Computed values

MS2 predicts that NiZrHfP [P21/m] has a calculated electronic band gap of 0.00 eV.
WC predicts that CrPt2B3 [Amm2] (on the lattice of CrNi2B3) has an average DOS within approximately ±0.4 eV of the Fermi level of 0.442 states/eV per atom.
PBE+D3(BJ) gives HfCl4 (hafnium tetrachloride) [P2/c] a m_e* of 2.72 m0.
RPBE predicts that FeSi-type cobalt monogermanide has a minimum optical phonon frequency ω_min at the Γ point (imaginary modes negative) of 129.0 cm^-1.
r²SCAN predicts that MoGeSi [I4mm] has a density of states at the Fermi energy of 0.075 states/eV per atom.
r2SCAN0 predicts that Pb3Zr2TiO9 [Amm2] (-1.5% biaxial strain in the (100) plane) (remark: doubtful: the step to a band edge, which was taken from another method's bands, may not hold here) has a calculated direct gap E_g,dir of 5.155 eV.
PBE gives Sn2Mn3Ge3As6 [I-4] an a-axis lattice constant of 10.55 Å and a cell length c of 10.67 Å.
PBE0@PBE gives Bi2OSCl2 [P-4m2] a calculated direct gap E_g,dir of 3.115 eV.
MS2 predicts that CrMnB8 [P2/m] has a calculated electronic band gap of 0.00 eV.
HSE06@PBE gives Ge3Hf3N8 [P-6] (biaxial ε_∥ = -1%, (0001) plane) a calculated electronic band gap of 2.88 eV.
PBE gives AgCuGa2Se4 [I-4] (-1% biaxial strain in the (001) plane) an a-axis lattice constant of 5.783 Å, a cell length c of 11.49 Å, a density ρ of 5.418 g cm⁻³, a mean nearest-neighbour distance of 2.472 Å, a smallest first-neighbour distance of selenium of 2.444 Å and a longest Se bond length in the first coordination shell of 2.623 Å.
PBEsol predicts that VNiSi [F-43m] has a bulk modulus B of 184 GPa.
HSE06@PBE predicts that Pb2HfSnO6 [P4mm] (P4mm order with 33% unlike pairs) has a calculated electronic band gap of 3.59 eV.
PBEsol gives Zn3Au [Pm-3m] a minimum optical phonon frequency ω_min at the Γ point (imaginary modes negative) of 101.6 cm^-1.
PBEsol predicts that WHfO4 [I-4m2] (in the HfTiO4 lattice) has a calculated electronic band gap of 0.00 eV.
r2SCAN+D3(BJ) gives a sheet of SnS2 (+4% uniaxial strain along a shortest lattice vector, other dimensions held) a minimum optical phonon frequency ω_min at the Γ point (imaginary modes negative) of 184.4 cm^-1.
TPSS predicts that Zr3Si3N8 [R3] (under uniaxial strain of -0.8% in the [0001] direction) has a calculated direct gap E_g,dir of 2.501 eV.
HSE06 gives YAl2N3 [Immm] a calculated electronic band gap of 2.46 eV.
PBEsol gives Hf2ZrTiO8 [P-42m] a volume per atom of 10.7 A^3/atom.
r2SCAN+D4 predicts that wurtzite AlN [P63mc] (+2% biaxial strain in the (0001) plane) has a strain energy per atom of 12.11 meV atom⁻¹ and an average in-plane stress (σ_xx + σ_yy)/2 (tensile > 0) of 9.089 GPa.
PBEsol gives GdNaSSe [R3m] (biaxial ε_∥ = -3%, (0001) plane) a magnetic moment of 1.75 μB per atom.
r²SCAN gives SnZrPb2O6 [P4mm] (remark: doubtful: it includes the strain energy of another functional's geometry) a formation energy of -2.22 eV per atom.
PET-OMAD-S+D3(BJ) (machine-learned potential) gives InTe (indium monotelluride) [P63/mmc] a bulk modulus B of 29 GPa. Measurements on InTe (I4/mcm) find a bulk modulus of 28.7 GPa (high-pressure diffraction).
PBE predicts that ScAgCs2Cl6 [P4/mmm] has a formation energy of -1.92 eV per atom.
r²SCAN gives SiC2 [P-3m1] (+1% biaxial strain in the (0001) plane) a volume per atom of 9.3 A^3/atom.
rev-vdW-DF2 predicts that a freestanding sheet of ZrHf2S6 (biaxial in-plane strain ε = +1%) (remark: doubtful) has a m_e* of 0.48 m0.
RPBE gives Mo2WTa [P2/m] (biaxial ε_∥ = +1%, (001) plane) a volume per atom of 16.9 A^3/atom.
GFN1-xTB (tight binding) predicts that MoSSe [Cm] (remark: doubtful: it relaxed to a cell whose proportions differ from the given one's by over 8%) has a m_e* of 0.87 m0.
Stillinger-Weber (force field) predicts that Zn3SSeTe [P3m1] (+1.5% biaxial strain in the (0001) plane, other dimensions held) has a strain energy per atom of 7.628 meV atom⁻¹ and an average in-plane stress (σ_xx + σ_yy)/2 (tensile > 0) of 3.243 GPa.
GLLB-SC gives CdHgS2 [Cm] (-1% uniaxial strain along [100]) a m_e* of 0.10 m0.
PBE+D3(BJ) gives a sheet of BSb an ionization potential of 4.49 eV.
PBEsol predicts that GaP (gallium phosphide) [R-3m] (biaxial ε_∥ = -1%, (11-20) plane) (remark: without LO-TO splitting) has a highest-frequency Γ mode without LO–TO splitting of 469 cm^-1. In the lab, unstrained GaP (F-43m) shows a highest zone-centre phonon of 366 cm⁻¹ (300 K, infrared reflectivity).